Formula	Space group	Case	Functional	Remark	Result	experiment
MgSnP2	I-42d	+3.6% uniaxial strain along [110]	DFT-PBEsol	without LO-TO splitting	highest phonon wavenumber at q = 0 (without LO–TO splitting) 349 1/cm	-
SrIrRhO6	P312, trigonal	-	DFT-PBEsol	-	bulk elastic modulus 96 GPa	-
Ag2ZnSiS4	I-42m, tetragonal	-	WC	-	E_f -0.48 eV per atom	-
RhCo3Pt2	P2/m, monoclinic	-	AM05	-	magnetic moment 1.14 μB per atom	-
NaAlTe2	I4/mcm, tetragonal	-	M06-HF	-	theoretical VBM–CBM gap 6.64 eV	-
FeAl	Imma, orthorhombic	-	AM05	-	V/N 12.2 A^3/atom	FeAl (Pm-3m): volume = 12.32 Å³/atom (diffraction)
moganite (SiO2)	C2/c	+1.5% biaxial strain in the (100) plane	DFT (r2SCAN)	-	theoretical VBM–CBM gap 6.49 eV	unstrained SiO2 (phase not stated): band gap = 9.2 eV
Li2BiAsO6	C2	-	sX-LDA	-	theoretical VBM–CBM gap 3.52 eV	-
ZrV4W	F-43m	-	DFT (r2SCAN)	-	average DOS within approximately ±0.2 eV of the Fermi level 1.466 states/eV per atom	-
Mn2C	I4/mcm, tetragonal	-	DFT-PBEsol	-	average DOS within approximately ±0.2 eV of the Fermi level 0.988 states/eV per atom; spin polarization near the Fermi level -8.23 %; largest local magnetic moment (spin contribution) 0.286 μ_B	-
Be2Zn2TeSe3	Pm	-2% biaxial strain in the (100) plane	PET-MAD-S 1.6 (machine-learned potential)	-	V/N 20.6 A^3/atom	-
NaMgAsO4	I-4	at 20 GPa	DFT (r2SCAN)	-	theoretical VBM–CBM gap 4.93 eV	-
Be2Zn3S4Te	R3m, rhombohedral	-	DFT (r2SCAN)	-	E_f -0.89 eV per atom	-
Al2NP	R3m, rhombohedral	-1.5% equibiaxial strain in (0001)	HSEsol	-	E(ε) − E(0) 5.785 meV/atom; average of the two in-plane principal stresses (tension taken as positive) -4.072 GPa	-
SrPd2P4	I4/mmm, tetragonal	-	DFT-PBEsol	doubtful	basal-plane ρ_e-ph at 300 K 44.28 μΩ cm; phonon resistivity ρ_ph parallel to c at T = 300 K 140.1 μΩ cm; λ_ep 0.316; electron MFP at 300 K 12.01 nm	-
TiTa4Mo	C2/m, monoclinic	-0.75% [100] uniaxial strain	DFT (r2SCAN)	-	maximum first-shell bond length around molybdenum 2.819 Å; average strain perpendicular to the loading direction 0.280 %	-